Computed values

GaAlN2 (P3m1), -2.4% biaxial strain in the (0001) plane; DFT-PBE; lattice constant a 3.096 Å; lattice constant c 20.79 Å; density 4.800 g/cm³; mean distance to the nearest neighbour 1.902 Å; shortest distance from Ga to its first shell of neighbours 1.921 Å; longest distance from Ga to its first shell of neighbours 1.975 Å
Sc5Al2N7 (R-3m); DFT-PBE; lattice constant a 3.119 Å; lattice constant c 53.15 Å; density 4.193 g/cm³; mean distance to the nearest neighbour 2.187 Å; shortest distance from Sc to its first shell of neighbours 2.231 Å; longest distance from Sc to its first shell of neighbours 2.233 Å
hexagonal CoGeMn (P63/mmc, hexagonal), +0.8% biaxial strain in the (0001) plane; DFT-PBE; lattice constant a 4.113 Å; lattice constant c 5.102 Å; density 8.287 g/cm³; mean distance to the nearest neighbour 2.433 Å; shortest distance from Mn to its first shell of neighbours 2.551 Å; longest distance from Mn to its first shell of neighbours 2.695 Å [experimental value: CoGeMn (hexagonal Ni2In-type, P63/mmc): a = 4.087, c = 5.316 Å (X-ray diffraction)]
ordered W0.5Mo0.5O3 (P21/m, monoclinic), at 4 GPa; DFT-PBE; lattice constant a 6.621 Å; lattice constant b 5.288 Å; lattice constant c 6.621 Å; density 5.598 g/cm³; mean distance to the nearest neighbour 1.809 Å; longest distance from O to its first shell of neighbours 1.899 Å
calcium nitride bromide (R-3m, rhombohedral), +2.25% biaxial strain in the (0001) plane; DFT-PBEsol; lattice constant a 3.744 Å; lattice constant c 20.19 Å; density 3.537 g/cm³; mean distance to the nearest neighbour 2.618 Å; shortest distance from Br to its first shell of neighbours 3.065 Å; longest distance from Br to its first shell of neighbours 3.065 Å [experimental value: unstrained Ca2NBr (R-3m): a = 3.717, c = 21.558 Å]
GeMgO4Sn2 (Cm, monoclinic), at 1 GPa; rev-vdW-DF2; lattice constant a 4.755 Å; lattice constant b 4.486 Å; lattice constant c 11.34 Å; density 5.557 g/cm³; mean distance to the nearest neighbour 2.029 Å; shortest distance from Sn to its first shell of neighbours 2.109 Å
InGa2N3 (Cm); DFT-PBEsol; lattice constant a 17.20 Å; lattice constant b 3.290 Å; lattice constant c 5.378 Å; density 6.468 g/cm³; mean distance to the nearest neighbour 1.972 Å; β of the conventional cell 90.09 °
CuN2RbTi (P-4m2, tetragonal), +1.5% uniaxial strain along [001]; DFT-PBEsol; lattice constant a 3.561 Å; lattice constant c 6.516 Å; density 4.521 g/cm³; mean distance to the nearest neighbour 2.194 Å; shortest distance from Cu to its first shell of neighbours 2.012 Å; longest distance from Cu to its first shell of neighbours 2.012 Å
CuHf2Ni (Amm2, orthorhombic), +1.6% biaxial strain in the (010) plane; DFT-PBEsol; lattice constant a 4.131 Å; lattice constant b 3.157 Å; lattice constant c 9.972 Å; density 12.24 g/cm³; mean distance to the nearest neighbour 2.635 Å; shortest distance from Hf to its first shell of neighbours 2.679 Å
CaMnF4 (I4/mcm), +2.4% biaxial strain in the (001) plane; DFT-PBE; lattice constant a 5.591 Å; lattice constant c 10.69 Å; density 3.401 g/cm³; mean distance to the nearest neighbour 2.136 Å; shortest distance from Mn to its first shell of neighbours 2.082 Å; longest distance from Mn to its first shell of neighbours 2.082 Å
HfCoNiSi2 (I-4m2), +3.6% biaxial strain in the (110) plane; DFT-PBEsol; lattice constant a 3.719 Å; lattice constant c 10.00 Å; density 8.473 g/cm³; mean distance to the nearest neighbour 2.383 Å; shortest distance from Si to its first shell of neighbours 2.276 Å; longest distance from Si to its first shell of neighbours 2.376 Å
Cu5In3O4 (C2/m, monoclinic), at 5 GPa; DFT-PBE; lattice constant a 8.493 Å; lattice constant b 5.909 Å; lattice constant c 7.326 Å; density 6.574 g/cm³; mean distance to the nearest neighbour 1.982 Å; shortest distance from Cu to its first shell of neighbours 1.848 Å